DFT-PBE gives hexagonal ThRu3B2 [No. 191] a calculated energy gap of 0.0 eV. When it is measured, the band gap is 0 eV (a metal, no gap). DD-r²SCANH with spin-orbit coupling predicts that rhombohedral RbLuSe2 [No. 166] has a calculated energy gap of 3.3 eV. r²SCAN+rVV10 predicts that hexagonal CsZnCl3 [No. 194] has a calculated energy gap of 5.0 eV. DFT-r2SCAN predicts that orthorhombic Er2Ru2Pb [No. 65] (remark: 4f levels left out) has a calculated energy gap of 0.0 eV. DFT-PBE gives rhombohedral Sr5Al9 [No. 166] a calculated energy gap of 0.0 eV. DFT-r2SCAN predicts that CaCu5-type EuCu5 has a calculated energy gap of 0.0 eV. As measured, EuCu5 (P6/mmm) has a band gap of 0 eV (metallic, no gap). DD-r²SCANH with spin-orbit coupling predicts that fluorite-type lead fluoride has a calculated energy gap of 6.9 eV. When it is measured, the band gap is 5.84 eV (298 K, reflectance). DFT-HSE06 predicts that Ba2RhTaO6 [P-3m1] has a calculated energy gap of 4.1 eV. DFT-r2SCAN gives monoclinic Na4SiO4 (sodium orthosilicate) [No. 15] a calculated energy gap of 3.9 eV. DD-r²SCANH with spin-orbit coupling gives ilmenite-type CuVO3 [No. 148] a calculated energy gap of 1.0 eV. DFT-HSE06 predicts that triclinic ZrSiS4 [No. 2] has a calculated energy gap of 2.7 eV. DFT-HSE06 predicts that H-lanthanum borate [No. 11] has a calculated energy gap of 6.3 eV. r²SCAN+rVV10 gives beta-PbO2 [P42/mnm] a calculated energy gap of 0.0 eV. Experimentally, it has an optical gap of 1.7 eV (β). DFT-HSE06 predicts that orthorhombic ZnAc2O4 [No. 64] has a calculated energy gap of 2.8 eV. DFT-HSE06 predicts that orthorhombic PbBrCl (lead bromochloride) [No. 62] has a calculated energy gap of 4.3 eV. DFT-HSE06 gives Cs2PbCl6 [Fm-3m] a calculated energy gap of 2.4 eV. r²SCAN+rVV10 predicts that hexagonal PbCuI3 [No. 186] has a calculated energy gap of 1.4 eV. DFT-HSE06 predicts that cubic antiperovskite Ba3SnO has a calculated energy gap of 0.0 eV. DFT-HSE06 predicts that monoclinic Zr3Sn8O22 [No. 4] has a calculated energy gap of 4.2 eV. DD-r²SCANH with spin-orbit coupling predicts that RbBr2F [P-6m2] has a calculated energy gap of 4.7 eV. DFT-HSE06 predicts that monoclinic Na2SnO3 (sodium stannate) [No. 15] has a calculated energy gap of 4.4 eV. Measurements on it find a band gap of 4.2 eV (powder, diffuse reflectance at room temperature). DFT-HSE06 predicts that rhombohedral AgAuSc2O4 [No. 166] has a calculated energy gap of 2.7 eV. DFT-HSE06 gives orthorhombic Bi2O2S (bismuth oxysulfide) [No. 58] a calculated energy gap of 1.6 eV. r²SCAN+rVV10 gives sulvanite (Cu3VS4) a calculated energy gap of 1.2 eV. Experimentally, Cu3VS4 (P-43m) has a band gap of 1.55 eV (powder, optical spectroscopy). DFT-HSE06 predicts that monoclinic Na3InV2O8 [No. 12] has a calculated energy gap of 4.9 eV. DFT-HSE06 predicts that chalcopyrite BeSnAs2 has a calculated energy gap of 1.3 eV. DFT-HSE06 gives rhombohedral LuAgTe2 [No. 160] a calculated energy gap of 1.4 eV. DFT-HSE06 gives Cd2ZnS3 [Cmc21] a calculated energy gap of 2.5 eV. r²SCAN+rVV10 predicts that CsBeBN2 [P1] has a calculated energy gap of 1.9 eV. DFT-r2SCAN predicts that BaAl2Ge2 [Pnma] has a calculated energy gap of 0.0 eV. DFT-HSE06 gives monoclinic LiBiO2 [No. 15] a calculated energy gap of 3.4 eV. DFT-HSE06 predicts that trigonal HgGaIO6 [No. 149] has a calculated energy gap of 2.0 eV.